First-principles data

Sr2SnNbO6 (P4/mmm, No. 123) by DFT (r2SCAN) -> atomic volume 13.4 Å³/atom
CrMn2S3 (C2/m, No. 12) by DFT (PBEsol) -> ⟨d_NN⟩ (S site, 6-fold coordination) 2.378 Å
Ga3AsP2 (P3m1) by r²SCAN+D3(BJ) -> calculated direct band gap 1.770 eV
GaAl5P3As3 (P3m1, No. 156), (0001) in-plane biaxial strain of -1% by DFT (PBEsol) -> atomic volume 21.3 Å³/atom
BAlAsBi (P3m1) by SevenNet-l3i5 (machine-learned potential) -> polycrystalline shear modulus in the Voigt-Reuss-Hill approximation 26.91 GPa, VRH Young's modulus 68.73 GPa, elastic constant C11 81.29 GPa, elastic constant C12 27.67 GPa, elastic constant C13 29.42 GPa, elastic constant C33 140.6 GPa
TiAlNb5Ru7 (Amm2, No. 38), under uniaxial strain of +2% in the [010] direction by PET-OMAD-S (machine-learned potential) -> strain energy per atom 3.881 meV per atom, uniaxial stress σ (positive in tension) 4.064 GPa
Fe2CoNi (P4/mmm, No. 123), +1% uniaxial deformation along [001], cell otherwise fixed by DFT-LDA -> calculated band gap 0.00 eV
Ni3Cd3Te4 (Pm, No. 6) by DFT (PBEsol) -> DOS within ~0.2 eV of E_F 0.479 states/eV per atom
moissanite-6H (SiC), (0001) in-plane biaxial strain of +4.5% by GLLB-SC -> average electron effective mass 0.42 m_0 [experimental value: unstrained SiC (6H, P63mc): electron mass = 0.61 m_e]
BaLa2ZrO6 (P2_1/c, No. 14) by DFT-LDA (remark: doubtful: it includes the strain energy of another functional's geometry) -> heat of formation -3.49 eV atom⁻¹
In3Al2BN6 (P31m, No. 157), under uniaxial strain of +0.5% in the [0001] direction by DFT (PBE) (remark: doubtful) -> average electronic part of the relative permittivity 7.472, n_avg (long-wavelength limit, mean over directions) 2.733
TaS2, sheet, +1% biaxial strain in its plane by PET-OMat-S (machine-learned potential) -> strain energy per atom 2.821 meV per atom, avg. in-plane σ_2D (tension > 0) 1.386 N/m
ZrTaNb2N4 (P-6m2, No. 187), under uniaxial strain of +3% in the [0001] direction by r²SCAN+rVV10 -> DOS within ~0.2 eV of E_F 0.220 states/eV per atom
Hf3ZrSe8 (C2/m), +2% biaxial strain in the (100) plane, other dimensions held by r²SCAN+rVV10 -> calculated direct band gap 0.970 eV
NiO (P6_3/mmc, No. 194) by SevenNet-l3i5 (machine-learned potential) -> atomic volume 11.9 Å³/atom [experimental value: NiO (Fm-3m): volume = 9.11 Å³/atom (diffraction)]
Ga2ScBN4 (Cm, No. 8) by DFT (PBE) -> calculated direct band gap 2.247 eV
Li2VNbO6 (R3, No. 146) by DFT (PBE) -> atomic volume 10.3 Å³/atom
CaSO4 (F-43m), +1% uniaxial strain along [111] by hybrid DFT (HSE06) -> calculated direct band gap 6.552 eV
La2ScAlO6 (P4/mmm, No. 123), pressurized to 5 GPa by DFT (PBEsol) -> change in cell volume -2.470 %
W3Ag (P2/m, No. 10) by DFT (PBE) -> minimum first-shell coordination distance d_min of Ag 2.701 Å, distance from Ag to its farthest first-shell neighbor 3.258 Å
LiMn3Co2O8 (Cm) by DFT (r2SCAN) -> magnetization M 0.71 μB per atom
CoAg (R-3m, No. 166), pressurized to 3 GPa by DFT (PBE) -> density of states at the Fermi energy 0.968 states/eV per atom, mean Fermi velocity ⟨v_F⟩ 3.622 10⁵ m/s, spin polarisation of the electronic states near the Fermi level -71.36 %, maximum atom-resolved spin moment 1.801 Bohr magnetons
Sn3MgO4 (Amm2, No. 38), (001) in-plane biaxial strain of +0.8% by PET-MAD-S 1.6+D3(BJ) (machine-learned potential) -> strain energy per atom 1.274 meV per atom, ⟨σ_∥⟩ (tension positive) 1.444 GPa
hexagonal diamond Si (P6_3/mmc, No. 194) by DFT (PBEsol) (remark: without LO-TO splitting) -> highest phonon wavenumber at q = 0 (without LO–TO splitting) 512 cm⁻¹ [experimental value: highest zone-centre phonon = 516 cm⁻¹ (4-layer polytype, powder, Raman at room temperature)]